{"formula": "δ-AuSn", "case": "biaxially strained by -2.4% in the (0001) plane", "experimental value": "unstrained AuSn (B8_1, P63/mmc): band gap 0 eV (a metal, no gap)", "xc": "r²SCAN+D3(BJ)", "computed band gap E_g [eV]": 0.00}
{"formula": "RbNa2BN2", "sg": "#139", "xc": "rev-vdW-DF2", "remark": "without LO-TO splitting", "highest optical phonon frequency at Γ [cm⁻¹]": 1631}
{"formula": "TaHfW3", "sg": "#107", "xc": "DFT-PBEsol", "C33 [GPa]": 343.4, "C44 [GPa]": 83.34, "free-carrier plasma energy averaged over all directions [eV]": 6.623, "intraband plasma energy for polarisation parallel to the basal plane [eV]": 7.199, "bulk resistivity × MFP, directional mean [10⁻¹⁶ Ω m²]": 7.101, "resistivity–mean free path product in the basal plane [10⁻¹⁶ Ω m²]": 5.921}
{"formula": "Cs5AuO2Se", "sg": "P4/mmm", "xc": "DD-r²SCANH", "computed band gap E_g [eV]": 3.45}
{"formula": "Mo4CuGa", "sg": "#97", "xc": "DFT-r2SCAN", "volume [Å³/atom]": 14.9}
{"formula": "Hf4RhZn", "sg": "#123", "case": "biaxially strained by +2% in the (001) plane", "xc": "DFT-r2SCAN", "a-axis length [Å]": 3.315, "cell parameter along the c axis [Å]": 10.58, "density ρ [g/cc]": 12.60, "average nearest-neighbor distance [Å]": 2.871, "distance from hafnium to the closest atom in its first coordination shell [Å]": 2.842, "distance from hafnium to the furthest atom in its first coordination sphere [Å]": 3.582}
{"formula": "Zn4SSe2Te", "sg": "#25", "case": "shear strain of +3.6% between the [100] and [010] directions", "xc": "DFT-HSE06", "computed smallest valence-to-conduction band gap at the same k-point [eV]": 1.976, "energy relative to the unstrained structure [meV atom⁻¹]": 1.796, "shear stress component [GPa]": 0.675}
{"formula": "In2HfN2", "sg": "R-3m", "xc": "rVV10", "C33 [GPa]": 42.34, "C44 [GPa]": 3.81, "Poisson's ratio (Voigt–Reuss–Hill average)": 0.326}
{"formula": "Li2GeN2", "sg": "#139", "xc": "PET-OMat-S (machine-learned potential)", "C44 [GPa]": 4.38, "Poisson's ratio (Voigt–Reuss–Hill average)": 0.351}
{"formula": "Fe5Rh", "sg": "#12", "xc": "vdW-DF-C09", "remark": "doubtful: it includes the strain energy of another functional's geometry", "ΔH_f [eV atom⁻¹]": 0.03}
{"formula": "Ta2NbRe", "sg": "Fm-3m", "xc": "DFT-r2SCAN", "DOS within ~0.2 eV of E_F [states/eV per atom]": 0.745, "average Fermi velocity [10⁵ m/s]": 6.266, "free-carrier plasma energy averaged over all directions [eV]": 7.506, "bulk resistivity × MFP, directional mean [10⁻¹⁶ Ω m²]": 6.667}
{"formula": "MnLi5", "sg": "#65", "xc": "DFT-r2SCAN", "remark": "not the ground state", "volume [Å³/atom]": 19.1}
{"formula": "TiIrRhIn", "sg": "#119", "case": "biaxially strained by +0.5% in the (001) plane", "xc": "DFT-r2SCAN", "DOS within ~0.2 eV of E_F [states/eV per atom]": 0.287, "average Fermi velocity [10⁵ m/s]": 6.379, "energy relative to the unstrained structure [meV atom⁻¹]": 0.636, "mean in-plane stress σ_∥ (positive = tensile) [GPa]": 1.405}
{"formula": "MgBi2HfO6", "sg": "#146", "xc": "DD-RSH-CAM", "computed smallest valence-to-conduction band gap at the same k-point [eV]": 5.384}
{"formula": "ZnAl2GeN4", "sg": "I-42m", "xc": "PET-OMat-S (machine-learned potential)", "ΔH_f [eV atom⁻¹]": -0.85}
{"formula": "TiBr3", "sg": "R-3", "xc": "DFT-r2SCAN", "magnetic moment per atom [Bohr magnetons per atom]": 0.25}
{"formula": "FrAgF5", "sg": "C2/m", "xc": "DFT-r2SCAN", "remark": "without LO-TO splitting", "highest optical phonon frequency at Γ [cm⁻¹]": 602}
{"formula": "MgAgCl3", "sg": "#162", "xc": "DFT-PBEsol", "modulus of rigidity (Hill average) [GPa]": 6.24, "Hill-averaged Young's modulus [GPa]": 17.22, "C11 [GPa]": 60.38, "C12 [GPa]": 30.75, "C13 [GPa]": 10.48}
{"formula": "SnCdS2", "sg": "C2", "xc": "B1WC", "computed smallest valence-to-conduction band gap at the same k-point [eV]": 1.831}
{"formula": "La2YCd", "sg": "#123", "xc": "SCAN+rVV10", "remark": "doubtful", "DOS within ~0.2 eV of E_F [states/eV per atom]": 1.294}
{"formula": "LuInO3", "sg": "#11", "case": "using the LuYO3 cell parameters", "xc": "LMBJ", "computed smallest valence-to-conduction band gap at the same k-point [eV]": 3.426}
{"formula": "CaYPt2", "sg": "C2", "xc": "DFT-PBEsol", "DOS within ~0.4 eV of E_F [states/eV per atom]": 0.454}
{"formula": "ScTaP", "sg": "#129", "xc": "MS-PBEl", "ΔH_f [eV atom⁻¹]": -0.91}
{"formula": "alpha-Sr2VO4", "sg": "I4/mmm", "case": "+2.4% biaxial strain in the (100) plane", "xc": "r²SCAN+D3(BJ)-ATM", "DOS within ~0.2 eV of E_F [states/eV per atom]": 0.275, "spin polarization around the Fermi energy [%]": 98.35, "maximum site-projected spin moment [Bohr magnetons]": 0.855, "energy relative to the unstrained structure [meV atom⁻¹]": 12.72, "mean in-plane stress σ_∥ (positive = tensile) [GPa]": 6.248}
{"formula": "Li4Mg2Cd2BiSb3", "sg": "#42", "xc": "DFT-PBEsol", "ΔH_f [eV atom⁻¹]": -0.43}
{"formula": "Hf3ZrNb2N6", "sg": "#187", "xc": "DFT-r2SCAN", "a-axis length [Å]": 3.084, "cell parameter along the c axis [Å]": 16.52, "density ρ [g/cc]": 10.94, "average nearest-neighbor distance [Å]": 2.236}
{"formula": "HfPd2Al", "sg": "#194", "experimental value": "HfPd2Al (Fm-3m): electron–phonon coupling constant 0.68 (polycrystal, by McMillan's formula, inverted McMillan formula from Tc and the Debye temperature)", "xc": "DFT-r2SCAN", "ab-plane electron-phonon resistivity at 300 K [μΩ cm]": 18.50, "c-axis ρ_e-ph at 300 K [μΩ cm]": 39.04, "electron-phonon coupling constant λ": 0.441, "electron mean free path at 300 K [nm]": 6.396}
{"formula": "Au4TeSe", "sg": "#99", "xc": "r²SCAN+rVV10", "remark": "doubtful: it includes the strain energy of another functional's geometry", "ΔH_f [eV atom⁻¹]": 0.02}
{"formula": "MnAl", "sg": "#123", "case": "at p = 5 GPa", "xc": "PBEsol+DMFT", "largest screened d-shell local moment in the paramagnetic phase [Bohr magnetons]": 1.860, "max. d-shell μ_inst [Bohr magnetons]": 2.492, "QP mass enhancement": 4.189}
{"formula": "Al2Sn2Se3S", "sg": "#42", "xc": "DFT (LDA)", "volume [Å³/atom]": 24.1}
{"formula": "LiCu3", "sg": "#221", "xc": "DFT-PBEsol", "volume [Å³/atom]": 11.4}
{"formula": "Ca6HfS8", "sg": "#225", "xc": "PET-OMat-S (machine-learned potential)", "min. optical phonon freq. at Γ (imag. as negative) [cm⁻¹]": 89.37, "mean κ_lat (T = 300 K) [W m⁻¹ K⁻¹]": 4.516, "lattice thermal conductivity (κ_xx + κ_yy + κ_zz)/3 at 300 K with one isotope per element [W m⁻¹ K⁻¹]": 4.583}